{"compound": "chalcopyrite magnesium silicon nitride(110) slab", "system": "4.9 Å slab", "method": "DFT (r2SCAN)", "ionization potential [eV]": 5.2}
{"compound": "MoRu(11-20) slab", "space_group": "P-6m2, hexagonal", "system": "4.1 Å slab", "method": "DFT (r2SCAN)", "work function [eV]": 4.0}
{"compound": "3C-SiC", "space_group": "F-43m", "system": "(110) surface, 9.2 Å film, hydrogen-capped", "method": "DFT (r2SCAN)", "electron affinity [eV]": 2.8}
{"compound": "hcp copper", "method": "MACE-MPA-0 (machine-learned potential)", "volume [Å³ per atom]": 12, "measured": "Cu (Fm-3m): volume 11.81 Å³/atom (diffraction)"}
{"compound": "SnGeO4", "space_group": "P-421m", "system": "(001) surface, 6.1 Å film", "method": "PBE0@PBE", "electron affinity [eV]": 5.9}
{"compound": "BeCdSSe(11-20) slab", "space_group": "R3m, rhombohedral", "system": "3.9 Å slab", "method": "TPSS", "remark": "doubtful: it includes the strain energy of another functional's geometry", "surface energy [J/m²]": 0.2}
{"compound": "corundum-type titanium(III) oxide(0001) slab", "system": "4.7 Å slab", "method": "DFT-PBE", "mean distance to the nearest neighbour [Å]": 1.882, "distance between the film's outermost nuclei [Å]": 2.763, "shortest distance between two atoms [Å]": 1.845}
{"compound": "yellow thallium(I) iodide", "method": "HSE06@PBE", "calculated smallest direct gap [eV]": 2.530, "measured": "band gap 2.8 eV"}
{"compound": "Li4ZrTiO6", "space_group": "C2, monoclinic", "method": "DFT-PBEsol", "volume [Å³ per atom]": 9}
{"compound": "Na4AgCl5(100) slab", "space_group": "Immm, orthorhombic", "system": "6.0 Å slab", "method": "PBE+D3(BJ)", "electron affinity [eV]": 3.5}
{"compound": "InAlO3", "space_group": "P63/mmc, hexagonal", "method": "PBE0@PBE", "calculated band gap [eV]": 4.7}
{"compound": "tantala", "space_group": "Cmmm, orthorhombic", "system": "neutral O vacancy (site 3 of 3), 28-atom simulation cell, Ta-rich chemical potentials", "method": "SevenNet-l3i5 (machine-learned potential)", "formation energy [eV]": 2.0}
{"compound": "hafnium titanate", "space_group": "I41md, tetragonal", "method": "GLLB-SC", "calculated band gap [eV]": 4.5, "measured": "HfTiO4 (orthorhombic, Pbcn): optical gap 3.42 eV (film, annealed, indirect allowed transition, XPS Hf:Ti 0.38:0.62, optical absorption)"}
{"compound": "K2Pb2Si2O7", "space_group": "P-3, trigonal", "method": "MACE-MPA-0 (machine-learned potential)", "bulk modulus [GPa]": 41}
{"compound": "Y2Sc2InN5", "space_group": "I4/mmm, tetragonal", "method": "DFT-PBE", "hole mass (harmonic mean over directions) [m_e]": 0.374, "shear modulus (Hill average) [GPa]": 117.7, "Young's modulus (Hill average) [GPa]": 285.5, "elastic constant C11 [GPa]": 337.0, "elastic constant C12 [GPa]": 70.36}
{"compound": "Heusler FeCo2In", "space_group": "Fm-3m", "system": "(110) surface, 8.3 Å film", "method": "RPBE", "calculated band gap [eV]": 0.0}
{"compound": "boron nitride", "space_group": "P-6m2, hexagonal", "method": "DFT-PBE", "remark": "doubtful", "mean electron effective mass [electron masses]": 0.83}
{"compound": "tin dioxide(0001) slab", "space_group": "P3221, trigonal", "system": "6.4 Å slab", "method": "DFT-PBE", "ionization potential [eV]": 8.0, "measured": "SnO2 (rutile, P42/mnm): ionisation energy 8.5 eV"}
{"compound": "β-molybdenum monoboride(001) slab", "space_group": "Cmcm, orthorhombic", "system": "10.7 Å slab", "method": "r²SCAN+rVV10", "density of states within about 0.2 eV of the Fermi level [states/eV per atom]": 0.590}
{"compound": "lutetium tantalate", "space_group": "P2/c, monoclinic", "method": "DFT (r2SCAN)", "remark": "doubtful: it includes the strain energy of another functional's geometry", "formation energy [eV per atom]": -3.6}
{"compound": "macedonite (PTO)", "method": "DFT (r2SCAN)", "highest zone-centre vibration of the computed cell [cm⁻¹]": 828.3}
{"compound": "HfZrNiP(010) slab", "space_group": "P21/m, monoclinic", "system": "7.2 Å slab", "method": "DFT-PBEsol", "remark": "doubtful: it includes the strain energy of another functional's geometry", "surface energy [J/m²]": 2.3}
{"compound": "HfTiGe2Si2", "space_group": "C2, monoclinic", "method": "PET-OMat-S (machine-learned potential)", "bulk modulus [GPa]": 121}
{"compound": "bismuth telluride", "space_group": "R-3m, rhombohedral", "system": "sheet, N = 3 layers", "method": "PBE+D3", "ionization potential [eV]": 5.0, "measured": "Bi2Te3 (R-3m): ionisation energy 5.3 eV (photoemission threshold)"}